Simulation summary

Compound & Symmetry & System & Method & Cell volume per atom [Å^3/atom] & measured \\
\hline
La1 O6 Sc3 & R3 & - & r2SCAN+rVV10 & 12.6 & - \\
Ge1 Hf2 & I4/mcm & under uniaxial strain of -0.5% in the [110] direction & DFT-HSE06 & 19.3 & - \\
Hg1 S1 Te1 Zn1 & I212121 & under uniaxial strain of +1.5% in the [001] direction & DFT-PBEsol & 26.3 & - \\
Al1 Ca3 Mg2 & P4/mmm & - & DFT (LDA) & 27.0 & - \\
Sr2Au & Fm-3m & - & DFT-PBEsol & 35.7 & - \\
Cd1 Hg1 S2 & P3m1 & +1.2% biaxial strain parallel to (0001) & Stillinger-Weber (force field) & 25.4 & - \\
Fe1 Mn2 Pb1 & P4/mmm & - & DFT-PBEsol & 14.5 & - \\
Ge4 S3 Se1 & P4/mmm & - & DFT-PBEsol & 19.7 & - \\
AsP7 & P1 & - & r2SCAN+D3(BJ) & 20.0 & - \\
Mo1 N3 V2 & R32 & - & HSE12s & 8.7 & - \\
3R-NbSe2 & R3m & under uniaxial strain of -1% in the [11-20] direction & r2SCAN+D3(BJ) & 21.9 & unstrained NbSe2 (R3m): volume = 21.62 Å³/atom (diffraction) \\
Au1 Si1 Sr1 & P63/mmc & - & DFT-PBEsol & 24.0 & - \\